Calculated properties

## MgNi2Mn3O8 (Imm2)
r²SCAN+U results
volume: 10 Å³/atom

## FeMgMnS3 (P3m1, No. 156)
r²SCAN+rVV10 results
volume: 17 Å³/atom

## Ba2Ru2Sb4Zn (Cmcm, No. 63)
DFT (r2SCAN) results
volume: 26 Å³/atom

## CsInTe2 (C2/c, No. 15)
r²SCAN+rVV10 results
volume: 43 Å³/atom
experiment: volume = 42.56 Å³/atom (293 K, diffraction)

## NaFeSe2 (C2/c)
r²SCAN+rVV10 results
volume: 24 Å³/atom

## BiMo2O7 (P4/nbm, No. 125)
r²SCAN+rVV10 results
volume: 15 Å³/atom

## Co5Mn2Sn (P4/mmm, No. 123)
DFT (r2SCAN) results
volume: 12 Å³/atom

## S3TaTl (Pnma, No. 62)
r²SCAN+rVV10 results
volume: 23 Å³/atom
experiment: volume = 22.97 Å³/atom (diffraction)

## Ca4O5Sn (P21/m, No. 11)
DFT (r2SCAN) results
volume: 15 Å³/atom

## SrZnSn5 (Cmc21)
DFT (r2SCAN) results
volume: 30 Å³/atom

## Fe5GdHf4 (P4/mmm, No. 123)
DFT (r2SCAN) results
volume: 16 Å³/atom

## titanium(IV) oxide (TiO2) (P42/n, No. 86)
DFT (r2SCAN) results
volume: 14 Å³/atom
experiment: TiO2 (P42/mnm): volume = 10.41 Å³/atom (diffraction)